| crystal | symmetry | system | functional | remark | result | observed |
|---|---|---|---|---|---|---|
| GaInP2/GaAs (cation first, ε = −0.8% in GaAs) | - | - | GGA-PBEsol | - | size of the barrier's strain 0.765 % | - |
| GaAlS3 | P-3m1 | - | HSE | - | calculated band gap 2.43 eV | - |
| MgF2 | P-31m, #162 | - | r²SCAN | - | volume 10.7 Å³/atom | MgF2 (P42/mnm): volume = 10.87 Å³/atom (diffraction) |
| BaIrSi | P4/nmm, #129 | - | GGA-PBE | - | density 6.97 g/cm³; energy above competing phases -27 meV/atom; cohesive energy 5.33 eV/atom; states at Fermi level 0.74 per eV per atom | - |
| Re2Os2Pt | R-3m, #166 | - | r²SCAN | - | density 21.71 g/cm³; cohesive energy 7.47 eV/atom; states at Fermi level 0.803 per eV per atom | - |
| BaCuC | C2/m, #12 | (201) face | r²SCAN | - | surface energy 0.47 J/m2 | - |
| BiMn2O6 | P-31m | - | r2SCAN+U | - | size of the spin polarisation at Fermi level 9 %; lead of parallel spins over the best other order 29 meV per magnetic atom | - |
| demicheleite-(Cl) (BiSCl) | - | (100) face | r2SCAN+rVV10 | - | surface energy 0.28 J/m2 | - |
| SrCuC | C2/m, #12 | (11-2) face | r²SCAN | - | work function 2.72 eV | - |
| LaRh3B2 | P6/mmm | - | r2SCAN+rVV10 | - | volume 13.5 Å³/atom | volume = 13.63 Å³/atom (diffraction) |
| Ti3Mo2Ga3 | P6_3/mcm, #193 | - | r²SCAN | - | volume 16.0 Å³/atom | - |
| CdUO4 | Cmmm, #65 | - | r2SCAN+rVV10 | - | formation energy -2.68 eV/atom | - |
| NbSe2Cl2 | C2/m, #12 | - | HSE | - | calculated band gap 1.51 eV | - |
| ZnTe with dopant densities of 10^20.6 cm⁻³ for Cu and 10^16 cm⁻³ for Cl after growth at 1000 °C with anion share 1 | - | - | HSE (33% exact exchange) with Kumagai-Oba correction | - | acceptor level 0.0978 eV | - |
| Ruddlesden-Popper Sr2FeO4 | - | - | r2SCAN+U, harmonic | - | lowest optical phonon at Γ (negative if imaginary) by r2SCAN+U 124 cm⁻¹; highest phonon at Γ without the LO shift by r2SCAN+U 563 cm⁻¹; lowest phonon among the waves that double the cell (negative if imaginary) by r2SCAN+U -368 cm⁻¹; most imaginary phonon (negative, or 0 if there is none) by r2SCAN+U -368 cm⁻¹; top of the phonon spectrum by r2SCAN+U 563 cm⁻¹ | - |
| solid solution of 40% Si in Ge grown at 900 °C and containing 10^19.33 Ga dopant atoms per cm³ | - | - | HSE (25% exact exchange in Si, 33% in Ge) defect energies in mass action | - | log10 of the holes per cm³ 19.33; log10 of the solubility per cm³ 20.40; supersaturation -0.544 eV | - |
| 4H-SiC crystal grown at 1550 °C (anion share 1) with Al incorporated at 10^17.75 cm⁻³ | - | - | VASP (PBEsol with hybrid band edges) | - | log10 of the holes per cm³ 15.72; log10 of the compensating charge per cm³ 12.69; supersaturation -1.06 eV | - |
| TiN: the TiN(001) surface with 1 Cl, 1 O and 1 H added, and 1 Ti removed, structure 558652 | - | - | Our DFT code (PBEsol) | - | energy from the start 0.80 eV | - |
| TiSe2 | P63mc | - | rev-vdW-DF2 | - | magnetic moment 0.00 μB/atom | - |
| Ca2NdNbO6 | R3 | U: 5, valence: 3 | r2SCAN+U, with Nd³⁺ and U = 5 eV | - | band gap with the 4f electrons by r2SCAN+U 4.38 eV | - |
| TlMgCl3 | P6_3/mmc, #194 | - | r2SCAN+rVV10 | - | volume 24.8 Å³/atom | - |
| NaF | P6_3/mmc, #194 | (10-12) face | r²SCAN | - | ionization potential 6.54 eV | - |
| Tl2MgF4 | I4/mmm, #139 | - | r2SCAN+rVV10 | - | volume 15.9 Å³/atom | - |
| ThSiTe | I4/mmm, #139 | - | r2SCAN+rVV10 | - | density 8.08 g/cm³; energy above competing phases 30 meV/atom; cohesive energy 5.58 eV/atom; states at Fermi level 0.20 per eV per atom | ThSiTe (tetragonal): density = 8.07 g/cm³ (powder, calculated from X-ray cell) |
| SmAgSe2 | P-42_1m, #113 | hydrogen interstitial | r2SCAN+rVV10, against HSE06's band edges | 4f levels left out | defect's deepest level, from the nearer band edge 0.69 eV; defect's donor level, below the conduction-band bottom 0.69 eV; interstitial hydrogen's acceptor level above the valence-band top 1.08 eV | - |
| ScInP2S6 | P2_1, #4 | - | HSE06+D3 | - | calculated least direct gap 1.69 eV; density 3.30 g/cm³ | - |
| RaRh2Ge2 | I4/mmm, #139 | - | r²SCAN | - | density 8.52 g/cm³; energy above competing phases -118 meV/atom; cohesive energy 4.77 eV/atom; states at Fermi level 0.25 per eV per atom | - |
| SrCrO4 | P2_1/m, #11 | - | HSE | - | calculated least direct gap 4.05 eV | - |
| structure no. 507383 of silicon incorporating 2 platinum and 2 hydrogen with no host atoms removed | - | - | r²SCAN | - | energy from the start -1.83 eV | - |
| SnGeO2 | P2_1, #4 | (001) face | r2SCAN+rVV10 | - | ionisation energy by the slab's functional 5.27 eV; electron affinity by the slab's functional 3.30 eV | - |
| CuInSiTe4 | I-4, #82 | - | r2SCAN+rVV10 | - | volume 30.9 Å³/atom | - |
| Cs5GdO4 | P2_1/m, #11 | - | r²SCAN | - | calculated band gap 2.79 eV | - |